DFT results

We ran EAM (force field) on L12-ordered Cu3Ag and found that its volume is 13 Å³/atom.

When WP2 (C2/m) is calculated with MACE-MPA-0 (machine-learned potential), the volume is 15 Å³/atom. Experimentally, WP2 (C2/m) has a volume of 14.60 Å³/atom (diffraction).